Computed values

Zn<sub>2</sub>BaAs<sub>2</sub> in #123
functional: rev-vdW-DF2
cell volume per atom: 23.1 Å³ per atom
expt.: Zn2BaAs2 (Pnma): volume = 23.19 Å³/atom (diffraction)

MgZn5CdO7 in Cm
functional: r²SCAN
average electron effective mass: 0.20 m_0

CuAuBaGe<sub>2</sub> in #119
functional: PET-OMat-S (machine-learned potential)
remark: without LO-TO splitting
top zone-centre optical mode: 173 cm-1

BaSr2NiSi2O8 in P-3m1
functional: CAM-B3LYP
remark: without LO-TO splitting
top zone-centre optical mode: 1029 cm-1

YInTe<sub>2</sub> in #160, lattice parameters set to InBiTe<sub>2</sub> values
functional: GGA-PBEsol
remark: without LO-TO splitting
top zone-centre optical mode: 168 cm-1

SnPd in #194
functional: PET-OMat-S (machine-learned potential)
cell volume per atom: 20.7 Å³ per atom
expt.: SnPd (Pnma): volume = 18.74 Å³/atom (diffraction)

Hf3RhCu2 in P4/mmm
functional: r²SCAN
ρλ product along [001]: 11.69 10⁻¹⁶ Ω m²

V<sub>2</sub>MgS<sub>4</sub>O<sub>2</sub> in #8
functional: GGA-PBEsol
cell volume per atom: 18.6 Å³ per atom

wurtzite InN in #186, uniaxial strain ∥ [1-100]: -1.5%
functional: GFN1-xTB (tight binding)
energy relative to the unstrained structure: 1.036 meV/atom
uniaxial stress (tension positive): -1.265 GPa

In<sub>8</sub>Au<sub>3</sub>Ni in #221
functional: GGA-PBEsol
cell volume per atom: 22.2 Å³ per atom

TeS<sub>2</sub> in #166
functional: r²SCAN+D3(BJ)
cell volume per atom: 24.9 Å³ per atom

NiPtIrTi in #47
functional: GGA-PBEsol
softest optical mode frequency at q = 0 (negative if unstable): 116.3 cm-1

CuAlSn in F-43m
functional: r²SCAN
bulk resistivity at room temperature: 7.6 micro-ohm cm

ZrCe<sub>2</sub>CaO<sub>6</sub> in #148
functional: HISS
remark: doubtful
computed E<sub>gap</sub>: 5.13 eV

RuNi3Ge2 in P4mm
functional: DFT-LDA
electronic DOS in a window of about ±0.2 eV centered on the Fermi energy: 0.792 states/eV per atom

Ca<sub>4</sub>SeSF<sub>4</sub> in #65
functional: PBE0
bulk modulus B<sub>0</sub>: 65 GPa